Calculated properties

formula, symmetry, case, method, remark, V/N [Å³ per atom], measured
AgCuAsO4, I-4, -, HISS, doubtful: it relaxed to a cell whose proportions differ from the given one's by over 8%, 14.3, -
Ga3N2As, P3m1, -, OFR2, -, 14.7, -
TiMoGeC3, P3m1, +1.6% biaxial strain in the (0001) plane, DFT-PBEsol, -, 12.7, -
IrRhZnAl, #216, -2.4% biaxial strain parallel to (110), optB88-vdW, -, 13.3, -
Ba2GaTaO6, #225, -, r2SCAN+D3(BJ)-ATM, -, 13.0, -
Cd2Hg2ZnS5, #160, -1.5% biaxial strain parallel to (0001), DFT-r2SCAN, -, 24.0, -
Ca3MgCu2, P4/mmm, -, DFT-r2SCAN, -, 25.1, -
wurtzite InAs, #186, uniaxial [0001] strain of -0.8%, PET-MAD-S 1.6+D3(BJ) (machine-learned potential), -, 27.9, unstrained InAs (F-43m): volume 27.79 Å³/atom (diffraction)
Hf8CoRhZn2, I4/mmm, -, DFT-PBEsol, -, 18.3, -
ZrNbVW, F-43m, -, MACE-MPA-0 (machine-learned potential), -, 17.4, -
Ba5Sb2OTe, P4/mmm, -, DFT-HSE06, -, 38.5, -
Mg3CdZr4Zn4, #107, -, DFT-PBEsol, -, 18.9, -
CrB-type VB, Cmcm, +2.4% biaxial strain in the (100) plane, vdW-DF3-opt2, -, 9.3, "unstrained VB (Cmcm): volume 9.16 Å³/atom (295 K, diffraction)"
kesterite Cu2ZnGeSe4, -, -, DFT-PBEsol, -, 21.4, Cu2ZnGeSe4 (I-42m): volume 21.73 Å³/atom (diffraction)
C2BiO3, #12, -, HSE06+D3, -, 14.3, -
LaFeGe3, #107, -, optB88-vdW, -, 19.8, "volume 19.01 Å³/atom (295 K, diffraction)"